DFT-r2SCAN predicts that neutral tantalum on the molybdenum site (site 2 of 3) in TaNb2Mo3 (Pmma, no. 51) (24-atom simulation cell) has a mean outward displacement of first-shell atoms from the defect site of 0.024 Å and a maximum atomic displacement in the host lattice of 0.039 Å.

DFT-PBEsol predicts that TiNb2Ni3Cu3Al3 (Imm2, no. 44) has a bulk modulus B0 of 178 GPa.

DFT-PBEsol predicts that Mg2CdHgSeTe3 (Pm, no. 6) has an E_f of -0.6 eV atom⁻¹.

DFT-PBEsol predicts that a neutral palladium vacancy in Mg3YPd4 (P4/mmm, no. 123) (pure-element reservoirs, 32-atom supercell) has an energy of formation of 1.6 eV.

vdW-DF3-opt1 gives the (0001) surface of Ta2WCo9 (P-3m1) (18.6 Å film) (remark: doubtful: it includes the strain energy of another functional's geometry) a surface energy of 3.1 J m⁻².

DFT-PBEsol gives Cs2OsCl6 (Fm-3m, no. 225) (remark: without LO-TO splitting) a highest-frequency Γ mode without LO–TO splitting of 347 cm⁻¹.

Experiment gives SiO2 (P3221) a volume of 12.54 Å³/atom (diffraction). SOGGA11 gives SiO2 (I41/amd, no. 141) a cell volume per atom of 9 A^3/atom.

PET-OMAD-S (machine-learned potential) gives Ca2ZnNAs (P4/mmm, no. 123) a bulk modulus B0 of 74 GPa.

DFT-r2SCAN predicts that a copper substitutional on gold in BaAu2Sn (R-3m, no. 166) (substituted fraction x = 1/16) has a density of states N(E) averaged over approximately EF ± 0.4 eV of 0.411 states/eV per atom.

DFT-PBEsol gives beta-NiAl a density of states N(E) averaged over approximately EF ± 0.4 eV of 0.444 states/eV per atom.

PET-OMAD-S (machine-learned potential) predicts that a tin substitutional on bismuth in Pd9Al2Bi (P4/mmm, no. 123) (substituted fraction x = 1/4) has a substitution energy of -1.1 eV.

MS-B86bl gives a neutral Pt interstitial in MgLaPt4Al2 (R-3m) (32-atom cell) a density of states N(E) averaged over approximately EF ± 0.4 eV of 0.381 states/eV per atom.

PBEsol+DMFT predicts that LaNi2BiSb(100) (P4/nmm, no. 129) (6.8 Å slab) has a largest paramagnetic-state d-shell local moment at long times of 0.153 μB, a largest instantaneous d-electron local moment of 0.992 μB and a mass enhancement m*/m of 1.375.

MS0 gives BeCd2SeTe2(100) (I-4m2, no. 119) (6.4 Å slab) an ionisation energy of 5.2 eV.

PBEsol+SOC gives SmCuSb2(100) (P4/nmm, no. 129) (4.3 Å slab) a net magnetic moment μ of 1.4 Bohr magnetons per atom.

DFT-r2SCAN predicts that Co3PtNi2Cu2Al8 (I4mm) has an E_f of -0.6 eV atom⁻¹.